First-principles data

At the rMS-RPBEl level, a (100) slab of yttrium zinc rhodium germanide (YZnRhGe2) (I-4m2) (4.0 Å slab) (remark: doubtful: it includes the strain energy of another functional's geometry) shows an E_surf of 1.2 J/m2.
At the DFT-HSE06 level, a (10-10) slab of rubidium cadmium tin chloride (Rb2CdSnCl6) (R-3) (6.6 Å slab) shows a calculated band gap E_g of 3.6 eV.
At the DFT (LDA) level, tungsten aluminum selenide (WAlSe4) (C2/m) shows a calculated band gap E_g of 0.0 eV.
At the DFT-PBEsol level, Zr8C3N2 (110) (C2/m) (11.1 Å slab) shows a workfunction of 3.2 eV.
According to DFT-PBEsol, hafnium tantalum niobium carbide (Hf3Ta4NbC8) (P2/m) has a density of states within about 0.4 eV of the Fermi energy of 0.275 states/eV per atom.
At the DFT-r2SCAN level, Cd_In (site 7 of 7) in In7AsSb6 (Cm) (1/21 substitution) shows a density of states within about 0.4 eV of the Fermi energy of 0.143 states/eV per atom.
At the N12 level, Ir substituting for Co (next to 6 Co) in TiTa3Co7Cu (P3m1) (1 in 21) (remark: doubtful: it includes the strain energy of another functional's geometry) shows a substitution energy of -0.2 eV.
At the DFT-r2SCAN level, a neutral O vacancy (next to 3 Pt) in a sheet of MnPt3O8 (36-atom cell) (remark: not the ground state) shows a geometric thickness (center to center of the outermost atoms) of 1.998 Å, a mean outward NN displacement Δr around the defect of -0.067 Å and a largest atomic shift in the host crystal of 0.125 Å.
At the r²SCAN+SOC level, P_C (site 1 of 3) in tantalum niobium carbide (Ta4Nb2C3) (P3m1) (1/12 substitution) shows a density of states within about 0.4 eV of the Fermi energy of 0.314 states/eV per atom.
At the DFT-HSE06 level, a (110) slab of scandium chromium fluoride (Sc2CrF8) (C2/m) (10.2 Å slab) shows a magnetic moment of 0.4 μB/atom.
According to SevenNet-0 (machine-learned potential), Vac_Ga[0] in Sr-Pt-Ga compound SrPtGa (P-6m2) (supercell size: 24 atoms, reference: pure elements) has a formation enthalpy of 1.6 eV.
At the DFT-HSE06 level, Zn4SSe2Te (11-20) (R3m) (8.0 Å slab) shows an electron affinity χ of 3.4 eV.
At the DFT (LDA) level, a neutral S interstitial in In3GaSe2S2 (Cm) (24-atom cell, from the pure elements) (remark: doubtful: it includes the strain energy of another functional's geometry) shows a formation enthalpy of 0.8 eV.
According to DFT-r2SCAN, As substituting for S (site 3 of 3) in Y3MnAlS7 (P63) (1 in 14) (remark: not the ground state) has a unit-cell parameter a of 9.706 Å, a lattice parameter c of 6.161 Å, a doped-site bond distance d_avg, averaged over the 5 nearest neighbours of 2.783 Å and a change in average atomic volume of 0.333 %.
According to AM05, Sr6SiGeO2 (Pmn21) (remark: doubtful: it includes the strain energy of another functional's geometry) has a formation energy per atom of -1.5 eV atom⁻¹.
At the DFT-r2SCAN level, a neutral O vacancy (site 2 of 4) in ZnTiNb2O8 (P2) (24-atom cell, from the pure elements) shows a formation enthalpy of 5.6 eV.
According to MS-B86bl, the La-Rh-In-Sn compound La3RhIn3Sn2 (P31m) has a density of states within about 0.4 eV of the Fermi energy of 0.453 states/eV per atom.
According to r²SCAN+SOC, Ta2V2Si4As3P (I4mm) (remark: doubtful: it includes the strain energy of another functional's geometry) has a mixing energy relative to TaVSi2As2 and TaVSi2P2 in the P4mm structure of 16.34 meV per atom.
According to DFT-PBEsol, chromium aluminum telluride (Cr4AlTe8) (F-43m) has a density of states within about 0.4 eV of the Fermi energy of 0.334 states/eV per atom, a spin polarization around the Fermi energy of 65.16 %, a modulus of rigidity (Hill average) of 11.04 GPa, a VRH Young's modulus of 30.33 GPa, a c11 of 57.27 GPa and a c12 of 31.57 GPa.
At the DFT-r2SCAN level, the (110) surface of HfTi4C2N3 (I4mm) (8.6 Å film) shows a mean NN distance of 2.070 Å, a height difference between the highest and lowest nuclei in the film of 6.670 Å and a smallest interatomic separation of 1.947 Å.
According to DFT-r2SCAN, As_Ge (site 2 of 4) in scandium niobium germanide (Sc2Nb3Ge3) (Amm2) (1/12 substitution) has a unit-cell parameter a of 5.411 Å, a cell parameter along the b axis of 13.65 Å, a lattice parameter c of 7.782 Å, a doped-site bond distance d_avg, averaged over the 11 nearest neighbours of 2.879 Å and a change in average atomic volume of -0.055 %.
At the DFT-HSE06 level, a (11-20) slab of La-Au-Al compound La2Au6Al (P-3m1) (6.3 Å slab) shows a workfunction of 4.2 eV.
At the MACE-MPA-0 (machine-learned potential) level, Sb_i[0] in In3AlP3Sb (Pm) (supercell size: 32 atoms, reference: pure elements) shows a formation enthalpy of 2.4 eV.
According to DFT-r2SCAN, the (001) surface of Ta5NbMo6 (Immm) (20.3 Å film) has a calculated band gap E_g of 0.0 eV.
At the DFT-PBEsol level, Ni_Pt in L12 CoPt3 (1/24 substitution) (remark: doubtful) shows a total spin moment per cell of 22.38 μ_B.
According to r²SCAN+SOC, MgGa2GeN4 (I-42m) (remark: doubtful: it includes the strain energy of another functional's geometry) has a formation energy per atom of -0.7 eV atom⁻¹.
According to r²SCAN+SOC, a (110) slab of Ca-Pt-Pd compound Ca2PtPd (Fm-3m) (9.7 Å slab) has a calculated band gap E_g of 0.0 eV.
According to DFT-PBEsol, scandium indium zinc selenide (ScInZnSe3) (Cmcm) has a formation energy per atom of -1.0 eV atom⁻¹.
At the PET-OMat-S (machine-learned potential) level, Vac_In[0] (site 3 of 3) in indium gallium antimonide (In5GaSb6) (P2) (supercell size: 24 atoms, reference: pure elements) shows a formation enthalpy of 2.1 eV.
At the HISS level, a slab model of the (010) surface of manganese boride (MnB4) (~11 Å thick, outermost B replaced by Ga) (remark: doubtful) shows a density of states within about 0.2 eV of the Fermi energy of 0.089 states/eV per atom.
At the rev-vdW-DF2 level, a slab model of the (001) surface of lanthanum iridium germanide (LaIr4Ge6) (thickness: approx. 9 Å, indexing: ordered cell, substitution: Pb for outermost Ge) shows a workfunction of 4.1 eV.
In experiments on bulk SnNb2O6 (C2/c), the band gap is 2.4 eV. At the rev-vdW-DF2 level, a (001) slab of foordite (SnNb2O6) (11.1 Å slab) shows a calculated band gap E_g of 2.4 eV.